First-principles data

crystal	symmetry	system	expt.	method	mean atomic volume [Å^3/atom]
Al5InAs6	P-31m	-	-	PBEsol+D3(BJ)	18
InAl2P3	Imm2	at 1 GPa	-	GGA-PBEsol	22
NaAgLiRhH$_6$	P3m1, #156	-	-	r²SCAN	12
Sc$_2$Te	I4/mmm, #139	-1.5% biaxial strain in the (001) plane	-	BEEF-vdW	22
In$_2$Si$_2$O$_7$	P2$_1$/c, #14	-	In2Si2O7 (C2/m): volume = 11.89 Å³/atom (300 K, diffraction)	HSE06	12
L12 VPd$_3$	-	-	VPd3 (I4/mmm): volume = 14.34 Å³/atom (diffraction)	GGA-PBEsol	14
tetradymite-type Bi$_2$Te$_2$Se	R$\bar{3}$m, #166	+1.5% uniaxial strain along [1-100]	-	HSE06+D3(BJ)	31
RuPt$_2$	P$\bar{3}$m1, #164	-	-	HSE06	14
NiAuTe	P4/nmm, #129	-	-	HSE06	18
Ag$_4$Al$_3$	Immm, #71	-	-	r²SCAN	16
Zn3CdO4	Pm-3m	-	-	LDA	10
ScBiS$_2$	C2/c, #15	-0.8% uniaxial strain along [010]	-	MACE-MPA-0 (machine-learned potential)	25